rhombohedral ordered Sc$_{0.5}$In$_{0.5}$N (No. 166) (+1.5% biaxial strain in the (0001) plane) was studied in DFT (r2SCAN), where its atomic volume equals 12.3 A^3/atom.
tetragonal CaZnPb$_2$As$_4$ (No. 82) was studied in DFT (PBEsol), where its atomic volume equals 29.7 A^3/atom.
Within hybrid DFT (HSE06), YInOSe2 (P4/nmm) is found to have an atomic volume of 21.2 A^3/atom.
Within SevenNet-l3i5 (machine-learned potential), Cs2RbInF6 (No. 225) is found to have an atomic volume of 22.4 A^3/atom.
monoclinic Hg$_3$As$_2$I$_2$ (No. 12) (at 3 GPa) was studied in MACE-MPA-0+D3(BJ) (machine-learned potential), where its atomic volume equals 27.9 A^3/atom.
Within DFT (r2SCAN), trigonal GaBP$_2$ (No. 156) is found to have an atomic volume of 15.8 A^3/atom.
Within r2SCAN+rVV10, tetragonal Ti$_3$MoCu$_2$ (No. 123) is found to have an atomic volume of 14.7 A^3/atom.
cubic CuZnBi (No. 216) was studied in DFT (r2SCAN), where its atomic volume equals 20.1 A^3/atom.
Within r2SCAN+D3(BJ), orthorhombic SO$_2$ (No. 26) is found to have an atomic volume of 13.6 A^3/atom. Experimentally, SO2 (Aea2) has a volume of 18.45 Å³/atom (143 K, diffraction).
Within r2SCAN+rVV10, hexagonal Ti$_3$Ir$_2$NiSi$_3$ (No. 189) is found to have an atomic volume of 13.8 A^3/atom.
Within r2SCAN+D3(BJ)-ATM, rhombohedral Li$_4$AgCl$_5$ (No. 166) is found to have an atomic volume of 17.3 A^3/atom.
tetragonal ordered AuIn$_{0.5}$Ga$_{0.5}$Se$_2$ (No. 82) was studied in DFT (PBEsol), where its atomic volume equals 25.6 A^3/atom.
Within DFT (r2SCAN), orthorhombic Cs$_2$CaClI$_3$ (No. 71) is found to have an atomic volume of 46.5 A^3/atom.
orthorhombic ordered GaAs$_{0.75}$Sb$_{0.25}$ (No. 38) was studied in PET-MAD-S 1.6 (machine-learned potential), where its atomic volume equals 24.3 A^3/atom.
orthorhombic Sc$_3$S (No. 63) was studied in DFT (r2SCAN), where its atomic volume equals 20.1 A^3/atom.
tetragonal Li$_3$Te$_2$ (No. 99) was studied in DFT (PBEsol), where its atomic volume equals 23.3 A^3/atom.